Calculated properties

[PET-OMAD-S (machine-learned potential)] ordered Hf0.4Zr0.6Se2 in C2/m, monoclinic, +1.5% uniaxial strain along [010], other dimensions held: strain energy E_s = 2.927 meV/atom, stress along the uniaxial loading direction (positive for tension) = 2.917 GPa
[PBE] Cs2SnCdI6 in P4/m, tetragonal: mean atomic volume = 46 Å³ per atom
[MACE-MPA-0 (machine-learned potential)] CuIO3 in P6_3, hexagonal (remark: doubtful: it relaxed to a cell whose proportions differ from the given one's by over 8%): compression modulus = 27 GPa
[PBEsol] AlGaO3 in R32, rhombohedral: formation energy = -2.5 eV/atom
[r2SCAN] K3NaMnCl6 in R-3c, spins alternating (0001) planes (remark: doubtful: it includes the strain energy of another functional's geometry): energy referenced to the solution from a ferromagnetic initial guess = -0.21 meV per Mn atom
[LDA] Ba3Pb3Nb4S16 in C2/m, monoclinic (remark: doubtful: it includes the strain energy of another functional's geometry): formation energy = -1.1 eV/atom
[PW91] Rb2Au2Ti2PN3 in Fmm2, orthorhombic: harmonic average of the effective mass of holes over crystal directions = 0.649 m₀
[Stillinger-Weber (force field)] hexagonal cadmium(II) telluride: energy relative to zinc blende = 0.00 meV/atom
[PBE+U] Cu2Bi2Cr2O9 in P2_1/c, monoclinic: magnetization M = 0.0 μB per atom
[PBEsol] thallium bismuth diselenide in R-3m, rhombohedral, -1% biaxial strain in the (0001) plane: mean atomic volume = 28 Å³ per atom
[r2SCAN+rVV10] SiH in P-3m1, trigonal: cell length a = 3.864 Å, unit-cell parameter c = 4.962 Å, volumetric mass density = 1.506 g/cc, mean nearest-neighbour (NN) spacing = 1.490 Å [lab value: a = 3.83, c = 5.4 Å (diffraction)]
[PBE+D3(BJ)] Ca6SnGeO2 in P4/mmm, tetragonal, -1.2% biaxial strain in the (001) plane: strain energy E_s = 2.773 meV/atom, average in-plane stress (tensile positive) = -1.784 GPa
[PBEsol] HfZrTiN3 in C2/c, monoclinic: mean atomic volume = 11 Å³ per atom
[r2SCAN] ordered Mg0.75Zn0.25S in C2/m, monoclinic, -1.2% biaxial strain in the (010) plane: mean atomic volume = 17 Å³ per atom
[r2SCAN] CsNiW2O8 in P-3m1, trigonal: maximum spin magnetic moment on a single atom = 1.990 Bohr magnetons
[PBEsol] PtNiSi in I-4m2, on the lattice of PtPdSi: mean nearest-neighbour (NN) spacing = 2.454 Å, average distance from the Ni site to its 4 nearest neighbors = 2.454 Å
[vdW-DF-C09] Cs2SiCl2F4 in I4/mmm, tetragonal, -1% biaxial strain in the (110) plane: mean atomic volume = 20 Å³ per atom
[r2SCAN] MoTaSi2 in R-3m: formation energy = 0.1 eV/atom
[r2SCAN+D3(BJ)] Mo3ReS4Te4 in Pm, monoclinic, +2.4% biaxial strain in the (001) plane: cell length a = 6.092 Å, cell length b = 3.365 Å, unit-cell parameter c = 12.81 Å, volumetric mass density = 7.046 g/cc, mean nearest-neighbour (NN) spacing = 2.530 Å, shortest Re nearest-neighbour distance = 2.443 Å
[PBEsol] chromic fluoride in R-3c, rhombohedral, +1.2% biaxial strain in the (0001) plane: computed band gap E_g = 0.9 eV
[MACE-MPA-0 (machine-learned potential)] WMn3Zn4 in P4/mmm: mean atomic volume = 14 Å³ per atom
[LDA] Al6MoO12 in R-3, rhombohedral: computed band gap E_g = 2.4 eV
[CHGNet 0.3.0 (machine-learned potential)] isoferroplatinum (FePt3) (remark: not the ground state): mean atomic volume = 15 Å³ per atom [lab value: volume 14.42 Å³/atom (diffraction)]
[SevenNet-0 (machine-learned potential)] α-quartz GeO2 in P3221: compression modulus = 35 GPa [lab value: bulk modulus 39.1 GPa (quartz structure, isothermal, neutron diffraction compression)]
[PET-OMAD-S (machine-learned potential)] Co2HfSi2 in I4/mmm, tetragonal, +1.6% uniaxial strain along [001]: lowest zone-center optical phonon frequency (negative if imaginary) = 140.1 cm⁻¹
[PBE] Pb3SSe2 in Immm, orthorhombic: cell length a = 4.344 Å, cell length b = 6.156 Å, unit-cell parameter c = 13.04 Å, volumetric mass density = 7.728 g/cc, mean nearest-neighbour (NN) spacing = 3.047 Å
[r2SCAN] Pb4SeS3 in Pm-3m (remark: doubtful: it includes the strain energy of another functional's geometry): formation energy = -0.7 eV/atom
[TPSS] NaBaSnBiO6 in F-43m, cubic (remark: doubtful): average DOS within approximately ±0.2 eV of the Fermi level = 0.103 states/eV per atom
[SevenNet-l3i5 (machine-learned potential)] SnGeSiN4 in Pm, monoclinic, -1.5% biaxial strain in the (100) plane: mean atomic volume = 13 Å³ per atom
[RPBE] LiAg2 in P-62m, -1.2% uniaxial strain along [1-100]: strain energy E_s = 0.590 meV/atom, stress along the uniaxial loading direction (positive for tension) = -0.784 GPa
[PBE] ordered TlCl0.5I0.5 in R-3m, rhombohedral: computed band gap E_g = 1.7 eV
[AM05] alpha-caesium lead triiodide in Pm-3m, cubic: formation energy = -1.1 eV/atom [lab value: CsPbI3 (Pnma): formation enthalpy -538.9 kJ/mol (solution calorimetry in DMSO)]